Calculated properties

* Ru3B4 (space group P63/mmc): r2SCAN volume 10 Å³/atom
* inverse spinel Mg2O4Ti (space group #74): r2SCAN volume 11 Å³/atom
* F2Sn (space group #164): r2SCAN volume 13 Å³/atom; vs experiment: F2Sn (P212121): volume 18.11 Å³/atom (diffraction)
* H2Li2Pt (space group #139): r2SCAN volume 10 Å³/atom
* F2Zn (space group #87): r2SCAN volume 14 Å³/atom; vs experiment: F2Zn (P42/mnm): volume 11.55 Å³/atom (diffraction)
* BiS2Tl (space group #166): r2SCAN+rVV10 volume 27 Å³/atom; vs experiment: volume 26.59 Å³/atom (295 K, diffraction)
* Au3Cs3Sb2 (space group #166): r2SCAN volume 38 Å³/atom
* BrGeLa (space group #129): r2SCAN+rVV10 volume 26 Å³/atom
* Br2SeZn2 (space group #115): HSE06+D3 volume 26 Å³/atom
* ClRhTe (space group #59): r2SCAN+D4 volume 23 Å³/atom
* AlAsO3 (space group #148): r2SCAN+rVV10 volume 12 Å³/atom
* O4TiZr (space group #35): r2SCAN volume 12 Å³/atom